First-principles data

compound; space group; case; experimental value; functional; remark; result
ZrNbW; Imma, No. 74; -; -; PBEsol; -; heat of formation -0.04 eV per atom
TiAgAl; P63/mmc, No. 194; -; -; HSE06; -; compression modulus 120 GPa
Lu4Si3GeO14; R-3m, No. 166; -; -; B1WC; -; calculated bandgap energy 6.04 eV
Mo5Cr; C2/m, No. 12; -; -; MACE-MPA-0 (machine-learned potential); without LO-TO splitting; highest-frequency Γ mode without LO–TO splitting 253 cm-1
Mn2RuC6As6; P-31m, No. 162; -; -; r2SCAN; not the ground state; total magnetic moment per atom 0.00 μB/atom
La2SnO2; I4/mmm, No. 139; -; -; PBEsol; without LO-TO splitting; highest-frequency Γ mode without LO–TO splitting 450 cm-1
C20H14N2O8; P-1, No. 2; at 2 GPa; -; r2SCAN+D3(BJ); without LO-TO splitting; highest-frequency Γ mode without LO–TO splitting 3244 cm-1
Mn2Co4AlGe; P4/mmm, No. 123; -; -; r2SCAN; -; mean atomic volume 11.4 A^3/atom
PbCd2HgSe4; Aem2, No. 39; -; -; HSE06; -; "ρ 6.212 g cm⁻³; average nearest-neighbor distance 2.706 Å; unit-cell edge length a 8.977 Å; unit-cell parameter b 8.989 Å; lattice constant c 12.57 Å"
beta-SnS; Cmcm, No. 63; +1% biaxial strain in the (010) plane; unstrained SnS (alpha-SnS, orthorhombic Pnma): band gap = 1.05 eV; evGW@r2SCAN; -; calculated bandgap energy 1.04 eV
MnPt10; C2/m, No. 12; -; -; MS-B86bl; -; calculated bandgap energy 0.00 eV
Ta4Pd3Au; Pm, No. 6; -; -; MACE-MPA-0 (machine-learned potential); -; lowest zone-centre optic mode frequency (negative when imaginary) 34.74 cm-1
tetragonal scheelite BiVO4; I41/a, No. 88; +0.8% biaxial strain in the (001) plane; unstrained BiVO4 (Pbcn): volume = 13.44 Å³/atom (diffraction); PBEsol; -; mean atomic volume 12.7 A^3/atom
MgCoIrSn; F-43m, No. 216; on the lattice of MgRuIrSn; -; LDA; -; total magnetic moment per atom 0.06 μB/atom
Sr2CdO2I2; C2/m; -; -; LDA; -; compression modulus 46 GPa
C2H6Te2; P212121, No. 19; -; -; r2SCAN+D3(BJ); -; "ρ 3.317 g cm⁻³; average nearest-neighbor distance 1.321 Å; unit-cell edge length a 5.750 Å; unit-cell parameter b 7.545 Å; lattice constant c 13.17 Å; average distance from the Te site to the atoms in its nearest-neighbour shell 1.667 Å"
LaCoPbN; P4/nmm, No. 129; -; -; PBEsol; -; "density of states within about 0.2 eV of the Fermi energy 0.850 states/eV per atom; spin polarization around the Fermi energy -59.32 %; maximum local spin moment 0.522 μ_B"
MgGeTeO6; P312, No. 149; -; -; SevenNet-l3i5 (machine-learned potential); -; heat of formation -1.62 eV per atom
Zr8Pt4Zn3Hg; Immm, No. 71; -1.5% biaxial strain in the (001) plane; -; r2SCAN; -; "density of states within about 0.4 eV of the Fermi energy 0.949 states/eV per atom; total energy per atom referenced to zero strain 3.169 meV atom⁻¹; mean in-plane normal stress in the tension-positive convention -1.229 GPa"
Zr2Ir2SnAl; P-6m2, No. 187; -; -; r2SCAN; -; heat of formation -0.77 eV per atom
Ta2Ir5Co; Amm2, No. 38; -; -; r2SCAN-L; -; density of states within about 0.2 eV of the Fermi energy 0.482 states/eV per atom
Ag2MnSO6; R3; -; -; LAK; doubtful; harmonic mean of the directional hole effective masses 3.261 m₀
ZrTa3C4; Pm-3m, No. 221; -; -; PBEsol; -; heat of formation -0.75 eV per atom
N; R-3c, No. 167; -; N2 (Pa-3): optical gap = 8.5 eV (film, 6 K, VUV absorption); evGW0@r2SCAN; -; calculated bandgap energy 14.22 eV